Calculated properties

Within HSE06, substitutional tungsten on the tantalum site in K3TaSe2Po2 (Fmm2) (sublattice concentration 1/4) (remark: doubtful) is found to have a calculated largest eigenvalue gap in the neighborhood of the Fermi level of 0.993 eV.

Within HSE06, substitutional molybdenum on the arsenic site (6-fold site) in monoclinic As2Te3 (doped with 12.5% molybdenum) is found to have a calculated largest eigenvalue gap in the neighborhood of the Fermi level of 0.585 eV, a calculated occupied-unoccupied gap of 0.585 eV, a net spin magnetization integrated over the cell of 3 μ_B and a largest single-site spin moment (m_max) of 2.397 μ_B. As measured, undoped As2Te3 (monoclinic, C2/m) has a band gap of 1.0 eV (0 K).

A neutral nickel monovacancy in CoFeNiO4 (Imma) (simulation box of 28 atoms) was studied in HSE06 (remark: doubtful), where its calculated largest eigenvalue gap in the neighborhood of the Fermi level equals 0.700 eV, its calculated occupied-unoccupied gap equals 0.700 eV, its net spin magnetization integrated over the cell equals 18 μ_B and its largest single-site spin moment (m_max) equals 4.088 μ_B.

A neutral tellurium monovacancy (site 1 of 4) in MgCd6Se3Te4 (R3m) (simulation box of 42 atoms) was studied in r²SCAN, where its calculated largest eigenvalue gap in the neighborhood of the Fermi level equals 0.851 eV and its calculated occupied-unoccupied gap equals 0.851 eV.

Within r²SCANh, substitutional potassium on the yttrium site in M-YTaO4 (C2/c) (sublattice concentration 1/8) (remark: doubtful: the cell isn't fully relaxed) is found to have a calculated largest eigenvalue gap in the neighborhood of the Fermi level of 3.267 eV, a calculated occupied-unoccupied gap of 1.817 eV, a net spin magnetization integrated over the cell of 2 μ_B and a largest single-site spin moment (m_max) of 0.700 μ_B. When undoped YTaO4 (C2/c) is measured, the band gap is 5.0 eV (transmittance).

Within GW (G0W0@r²SCAN), substitutional hydrogen on the oxygen site (site 1 of 2) in SiO2 (P6322) (sublattice concentration 1/24) (remark: doubtful) is found to have a calculated largest eigenvalue gap in the neighborhood of the Fermi level of 4.359 eV. When undoped SiO2 (hexagonal, P3121) is measured, the band gap is 8.9 eV (direct).

A neutral P vacancy in CdSnPAs (P1) (32-atom cell) was studied in HSE06 (remark: doubtful: a hybrid seldom loses a moment, so this one has probably kept a false state from its start), where its calculated largest eigenvalue gap in the neighborhood of the Fermi level equals 0.363 eV, its calculated occupied-unoccupied gap equals 0.000 eV, its net spin magnetization integrated over the cell equals 0.000 μ_B and its largest single-site spin moment (m_max) equals 0.000 μ_B.

Sn2Ge3STe4 (Cm) was studied in r²SCAN+rVV10, where its calculated largest eigenvalue gap in the neighborhood of the Fermi level equals 0.492 eV and its calculated occupied-unoccupied gap equals 0.492 eV.

Within PBEsol, a neutral bromine interstitial in TlGeSbBr6 (P312) (simulation box of 27 atoms) is found to have a calculated largest eigenvalue gap in the neighborhood of the Fermi level of 2.045 eV and a calculated occupied-unoccupied gap of 0.000 eV.

Within HSE06, substitutional boron on the beryllium site in BeZn3Se4 (I-42m) (sublattice concentration 1/4) is found to have a calculated largest eigenvalue gap in the neighborhood of the Fermi level of 2.576 eV and a calculated occupied-unoccupied gap of 0.000 eV.

Within HSE06, C substituting for Ge in B20 RuGe (P213) (1 in 16) is found to have a calculated largest eigenvalue gap in the neighborhood of the Fermi level of 0.507 eV and a calculated occupied-unoccupied gap of 0.507 eV. In experiments on undoped RuGe (B20 cubic, P213), the band gap is 0.15 eV (ceramic, electrical resistivity).

Within TASK, Pb4SnS4Se (Cm) is found to have a calculated largest eigenvalue gap in the neighborhood of the Fermi level of 1.108 eV and a calculated occupied-unoccupied gap of 1.108 eV.